Formula; Symmetry; System; experimental value; Theory; Remark; Result
Y₂RuCo₃ intermetallic; R3̄m; -; -; GGA-PBEsol; -; average volume per atom 15.2 Å³/atom
potassium aluminum fluoride K₂AlF₆; P3̄m1; 20 GPa; -; r²SCAN; -; average DOS within approximately ±0.2 eV of the Fermi level 1.173 states/eV per atom
In2B2Al3Sb7; R3m; -; -; r²SCAN; -; average volume per atom 27.9 Å³/atom
Au₂In₂Sn intermetallic; P3̄m1; -; -; PET-OMAD-S (machine-learned potential); -; "C44 10.73 GPa; Hill-averaged Poisson ratio 0.456; polycrystalline longitudinal sound velocity 2.647 km/s; polycrystalline shear wave velocity 0.752 km/s; ΘD (elastic) 89.49 K"
YInTeSe; R3m; -; -; GGA-PBEsol; -; "crystallographic density Dx 5.757 g/cm^3; mean nearest-neighbor separation 3.009 Å; a 4.191 Å; c 23.34 Å; avg. NN distance at the Y site (6 neighbors) 2.957 Å"
Ga₅AlN₂P₄; P3m1; -; -; GGA-PBEsol; -; average volume per atom 17.1 Å³/atom
LaPdIn2Si; I4mm; +1.8% shear strain between [001] and [100]; -; PET-OMat-S (machine-learned potential); -; "E(ε) − E(0) 0.909 meV per atom; shear stress σs 0.720 GPa"
YAsSb; P4/nmm; -; -; PET-OMat-S (machine-learned potential); -; average volume per atom 25.2 Å³/atom
MnNiAl2; P4/mmm; -; Ni0.5Mn0.5Al (alloy, Pm-3m): saturation moment per atom = 0.385 μB (4 K, vibrating sample magnetometry); LDA; -; net magnetic moment μ 0.54 Bohr magnetons per atom
Bi₂Ge₂O₇; Fd3̄m; -; -; HSE06; -; "calculated minimum direct band gap 4.499 eV; hole effective mass (harmonic mean over directions) 2.574 mₑ"
CuAgB₂S₄; I4̄; -; -; HSE06; -; electron effective mass 0.44 mₑ
magnesium tin zinc oxide Mg₃Sn₂ZnO₆; P4mm; -; -; r²SCAN; doubtful: it includes the strain energy of another functional's geometry; E_form -1.94 eV/atom
Na3NbSe2Te2; Fmm2; -; -; r²SCAN; -; electron effective mass 1.02 mₑ
chromium titanium zirconium nitride CrTi₅ZrN₇; R3m; -; -; GGA-PBEsol; -; "a 3.012 Å; c 50.86 Å; crystallographic density Dx 5.993 g/cm^3; mean nearest-neighbor separation 2.105 Å"
GeSi₆C; Amm2; under uniaxial strain of -1.5% in the [001] direction; -; r²SCAN; -; "average DOS within approximately ±0.2 eV of the Fermi level 0.076 states/eV per atom; E(ε) − E(0) 1.860 meV per atom; axial stress under uniaxial loading (tensile positive) -2.097 GPa"
C₆H₆S₆; P2₁/c; -; -; HSE06+D3; -; calculated energy gap 3.55 eV
La₂TiN₂Te₂; I4/mmm; -; -; r²SCAN; -; E_form -1.77 eV/atom
Pd₂CuSn intermetallic; Fm3̄m; 4 GPa; -; PET-OMat-S (machine-learned potential); -; enthalpy difference with respect to the P4/mmm structure -17.09 meV per atom
V₅Ru₃ intermetallic; P4/mmm; -; -; WC; -; calculated energy gap 0.00 eV
YbSb₂O₄I; P4/mmm; -; -; GGA-PBEsol; -; lowest zone-center optical phonon frequency (negative if imaginary) 59.95 cm⁻¹
Heusler MnPd₂In; -; under biaxial strain of +1% in the (001) plane; -; SCAN+rVV10; -; net magnetic moment μ 1.10 Bohr magnetons per atom
Ti2Co4Al3; P-3m1; -; -; GGA-PBEsol; -; "average DOS within approximately ±0.2 eV of the Fermi level 0.617 states/eV per atom; DOS spin polarization near EF 36.97 %; modulus of rigidity (Hill average) 52.71 GPa; Hill Young's modulus EH 143.8 GPa; C11 312.5 GPa; C12 140.6 GPa"
TaW3S5Te3; Pm; -; -; rev-vdW-DF2; -; E_form -0.65 eV/atom
As₄Te₃; R3̄m; under biaxial strain of -0.8% in the (0001) plane; -; r²SCAN; -; "E(ε) − E(0) 0.867 meV per atom; mean in-plane normal stress in the tension-positive convention -0.648 GPa"
RhPtAg₂Al₄ intermetallic; P4mm; -; -; GGA-PBEsol; without LO-TO splitting; highest Γ-point phonon frequency 353 cm⁻¹
Li4Si2S5O; Cm; -; -; HSE06; -; "calculated minimum direct band gap 2.242 eV; hole effective mass (harmonic mean over directions) 0.795 mₑ"
Cd₂Hg₂STe₃; P3m1; (0001) in-plane biaxial strain of +1%, no out-of-plane cell relaxation; -; Stillinger-Weber (force field); -; "E(ε) − E(0) 2.167 meV per atom; mean in-plane normal stress in the tension-positive convention 1.085 GPa"
manganese iron gallium germanide Mn₄Fe₂GaGe; Pmmm; -; -; PET-OMat-S (machine-learned potential); doubtful: it relaxed to a cell whose proportions differ from the given one's by over 8%; average volume per atom 12.1 Å³/atom
C₂H₈IN; C2/m; 1.5 GPa; -; rVV10; doubtful; electron effective mass 0.80 mₑ
AlGa4NP4; P1; -1.6% biaxial strain in the (001) plane; -; HSE06; -; "calculated minimum direct band gap 2.497 eV; E(ε) − E(0) 5.889 meV per atom; mean in-plane normal stress in the tension-positive convention -3.280 GPa"
TiNb3Pd12; P-3m1; -; -; HSE06; -; average volume per atom 15.1 Å³/atom
cesium copper fluoride CsCuF₆; R3̄; (101̄0) in-plane biaxial strain of +1.5%, no out-of-plane cell relaxation; -; r2SCAN+SOC; -; electron effective mass 4.04 mₑ